Formula, Symmetry, Case, Theory, Enthalpy of formation [eV/atom], observed
C36 TiCr2, P63/mmc, -, r2SCAN, 0.1, -
LaNiAl, P6̄2m, -, r2SCAN, -0.5, -
FeGaAl, I4mm, -, r2SCAN, -0.1, -
hexagonal La(OH)3, P63/m, -, r2SCAN+rVV10, -2.1, formation enthalpy -2.0877 eV/atom (298.15 K)
RaAg₂SnTe₄, I222, -, r2SCAN+rVV10, -0.6, -
SrCaCu₂P₂, Pnnm, -, HSE06, -0.9, -
Au₂TlP₂, Cmcm, -, r2SCAN+rVV10, -0.2, -
TiCrFe4Si2, I41/amd, -, PBE, -0.5, -
BiTeBr, P6₃mc, -, r2SCAN+D4, -0.6, "BiTeBr (P3m1): formation enthalpy -127.2 kJ/mol (298 K, from decomposition vapour pressure data)"
BeZrN₂, Pnma, -, r2SCAN, -1.5, -
KTe, P6₃/mmc, -, PBE, -0.8, -
Li₂ScGe, Fm3̄m, -, PBE, -0.3, -
HfSCl, Pmmn, -, r2SCAN, -1.9, -
LiLu₂Sb₃, P6₃/mmc, -, r2SCAN+rVV10, -0.9, -
Ti2RuAl, Fm-3m, -, PBEsol, -0.4, -
SbAsBr₅F₃, P1, -, r2SCAN+D4, -1.1, -
KVWBr6, P312, -, r2SCAN+rVV10, -1.0, -
InPaF6, P-6, -, r2SCAN, -3.5, -
Ti₂TaNb₃, P4/mmm, spin-unpolarized, PBE, 0.1, -
BaPt₂Cu₃, P6/mmm, -, r2SCAN, -0.3, -
GaCrV2O6, P1, -, r2SCAN+U, -2.4, -
ZnSnAsP, I212121, -, r2SCANh, -0.3, -
CdInAlTe₄, Pc, -, r2SCAN, -0.5, -
Ba₂Co₂O₅, Ama2, -, r2SCAN+U, -2.0, -